Calculated properties

According to r2SCAN meta-GGA, Ti2AuGa [I-4m2, tetragonal] has a density of 9.17 g/cm^3, a decomposition energy ΔE_d (compound minus competing phases) of 116 meV atom⁻¹, an E_coh per atom of 4.30 eV/atom and a N(E_F) of 0.65 per eV per atom.

According to r2SCAN meta-GGA, Sc6Si [C2/m, monoclinic] has a ΔH_f of -0.25 eV/atom.

As measured, MgSiO3 (Pbca) has a volume of 10.41 Å³/atom (diffraction). At the r2SCAN meta-GGA level, MgSiO3 [Fddd] shows a volume per atom of 9.4 Å³ per atom.

According to r2SCAN+U, BaCo2RuO5 [P1] (remark: the magnetic order is undecided) has a largest atomic magnetic moment of 2.43 μB, a saturation magnetic polarisation J_s of 0.00 T and a magnitude of the spin polarization at the Fermi level of 100 %.

According to r2SCAN+rVV10, NaPb [R-3m, rhombohedral] has a net spin moment of 0.00 Bohr magnetons per atom.

At the r2SCAN+U level, FeMo3O6 [Iba2] shows a ΔH_f of -1.78 eV/atom.

At the the learned potential PET-MAD, at its own relaxed structure and not DFT's level, Ag2PtZrO5 [C2, monoclinic] shows a MLIP-relaxed volume of 13.14 Å³ per atom, a MLFF-predicted E_form after MLFF relaxation of -1.387 eV/atom and a MLIP energy above competing phases (MLIP-relaxed structures) of 137 meV atom⁻¹.

At the r2SCAN+rVV10 level, Mo5P3 [I4/mcm, tetragonal] shows a density of 8.60 g/cm^3, a decomposition energy ΔE_d (compound minus competing phases) of 165 meV atom⁻¹, an E_coh per atom of 5.46 eV/atom and a N(E_F) of 0.73 per eV per atom.

At the r2SCAN+rVV10 level, Ag2ScCl7 [C2/c] shows a net spin moment of 0.00 Bohr magnetons per atom.

At the r2SCAN meta-GGA level, LaInGa2O6 [C2/c] shows a density of 6.10 g/cm^3, a decomposition energy ΔE_d (compound minus competing phases) of 3 meV atom⁻¹ and an E_coh per atom of 5.39 eV/atom.

At the r2SCAN+rVV10 level, MoMn3AlAs4 [Ama2, orthorhombic] shows a density of 6.03 g/cm^3, a decomposition energy ΔE_d (compound minus competing phases) of 338 meV atom⁻¹, an E_coh per atom of 3.71 eV/atom and a N(E_F) of 0.48 per eV per atom.

At the r2SCAN meta-GGA level, CaRuSb2Te6 [C2/m] shows a largest atomic magnetic moment of 0.58 μB, a saturation magnetic polarisation J_s of 0.00 T, a magnitude of the spin polarization at the Fermi level of 0.00 % and a magnetic energy difference ΔE = E_other − E_FM (lowest-energy other order) of -27 meV per magnetic atom.

According to the RPA on the volume (on r2SCAN's orbitals), MgReN3 [Ama2, orthorhombic] has a RPA equilibrium volume of 19.29 Å³ per atom.

According to r2SCAN+rVV10, ZnIn2P2Te [Pmn21] has a volume per atom of 26.3 Å³ per atom.

At the r2SCAN meta-GGA level, the (031) surface of MnAl2 [Immm] shows a work function φ of 4.42 eV.

At the r2SCAN+rVV10 level, GeV2S7 [P-1] shows a largest atomic magnetic moment of 1.04 μB, a saturation magnetic polarisation J_s of 0.00 T and a magnetic energy difference ΔE = E_other − E_FM (lowest-energy other order) of -10 meV per magnetic atom.

According to r2SCAN+rVV10, Ca3Al2As4 [Pnnm, orthorhombic] has a computed bandgap energy of 1.14 eV.

According to r2SCAN meta-GGA, Y2In3N5 [R3m, rhombohedral] (remark: the magnetic order is undecided) has a largest atomic magnetic moment of 0.07 μB, a saturation magnetic polarisation J_s of 0.00 T and a magnitude of the spin polarization at the Fermi level of 74 %.

According to r2SCAN+U, CoRh3O6 [Pc] has a density of 7.67 g/cm^3, a decomposition energy ΔE_d (compound minus competing phases) of 58 meV atom⁻¹ and a N(E_F) of 0.30 per eV per atom.

According to r2SCAN meta-GGA, Hf4CrC3P2 [P-3m1, trigonal] has a largest atomic magnetic moment of 2.44 μB, a saturation magnetic polarisation J_s of 0.00 T, a magnitude of the spin polarization at the Fermi level of 0.00 % and a magnetic energy difference ΔE = E_other − E_FM (lowest-energy other order) of -168 meV per magnetic atom.

According to HSE06 hybrid DFT, Fe(SCN)2 [C2/m] has a computed minimum direct energy gap of 2.97 eV.

At the r2SCAN+rVV10 level, Sc3Si4Bi3 [P4/mmm, tetragonal] shows a computed bandgap energy of 0.00 eV.

At the r2SCAN meta-GGA level, ZrVZn [P4/nmm, tetragonal] shows a density of 6.85 g/cm^3, a decomposition energy ΔE_d (compound minus competing phases) of 160 meV atom⁻¹, an E_coh per atom of 4.00 eV/atom and a N(E_F) of 0.83 per eV per atom.

At the r2SCAN meta-GGA level, TmB18C3 [Imma, orthorhombic] (remark: 4f moments left out) shows a net spin moment of 0.00 Bohr magnetons per atom.